Q: What does LDA give for B2 Ga3 N5 (space group I-4m2, tetragonal) (+4.5% shear strain between [001] and [110]) (remark: doubtful)?
A: The electron band mass is 0.38 mₑ.

Q: What does PBE+D3(BJ) give for ZrTiSe4 (space group P-4m2) (at 1 GPa)?
A: The mean atomic volume is 21.8 Å^3/atom.
When ZrTiSe4 (P2/m) at ambient pressure is measured, the volume is 23.13 Å³/atom (diffraction).

Q: What does B3LYP give for BiSbSe2Te (space group R3m) (+2.4% biaxial strain in the (0001) plane)?
A: The computed band gap is 0.94 eV.
When unstrained BiSbSe2Te (alloy, R-3m) is measured, the band gap is 0.16 eV (300 K, onset of infrared transmittance).

Task: estimate the r²SCAN result for Au2 Cl3 Cs1 (space group Cmcm, orthorhombic).
Answer: computed direct gap E_g,dir 2.236 eV

Q: What does MACE-MPA-0 (machine-learned potential) give for As1 Bi1 Ga1 In1 (space group Cm, monoclinic)?
A: The softest optical mode frequency at q = 0 (negative if unstable) is 32.71 1/cm.

Q: What does GFN1-xTB (tight binding) give for ordered Si0.5Ge0.25Sn0.25 (space group P-4m2, tetragonal) (-1.5% biaxial strain in the (001) plane)?
A: The mean atomic volume is 24.6 Å^3/atom.

Q: What does GGA-PBEsol give for YAlO3 (yttrium orthoaluminate) (space group R32, rhombohedral) (-2% biaxial strain in the (0001) plane)?
A: The energy relative to the unstrained structure is 10.38 meV/atom and the direction-averaged in-plane stress σ_ip (positive for tension) is -7.289 GPa.

Q: What does GGA-PBEsol give for Al3 As2 Ga3 N4 (space group P3m1, trigonal)?
A: The near-Fermi-level density of states (DOS, window half-width ≈ 0.4 eV) is 0.146 states/eV per atom.

Q: What does PBE+U give for Fe3 Ga2 In1 O9 (space group Cmcm, orthorhombic)?
A: The a is 9.810 Å, the cell parameter along the b axis is 5.668 Å and the cell parameter along the c axis is 12.22 Å.

Task: estimate the GGA-PBE result for Pb1 Si1 Ta2 (space group Pmn2_1, orthorhombic).
Answer: near-Fermi-level density of states (DOS, window half-width ≈ 0.2 eV) 0.529 states/eV per atom

Task: estimate the GGA-PBEsol result for a 2D slab of Bi1 Sb1 Te3.
Answer: ionization potential (IP) 5.13 eV

Task: estimate the GGA-PBEsol result for tetragonal zirconium oxysulfide (+1.5% biaxial strain in the (001) plane, other dimensions held).
Answer: computed direct gap E_g,dir 0.819 eV